DFT results

Formula  Symmetry  Functional  Remark  Result  measured
YTe3  Cmcm  BLYP  it relaxed far from the starting structure  lattice constant a 4.444 Å; lattice constant b 39.101 Å; lattice constant c 4.439 Å  -
akimotoite (MgSiO3)  R-3  rVV10  -  bulk modulus 190 GPa  bulk modulus = 208 GPa (Brillouin scattering)
MgTa2O6  P42/mnm  DFT-LDA  -  electronic permittivity 5.16  -
Zr2Ga  I4/mcm  r²SCAN+D3  -  volume 20.0 Å³/atom  volume = 20.39 Å³/atom (diffraction)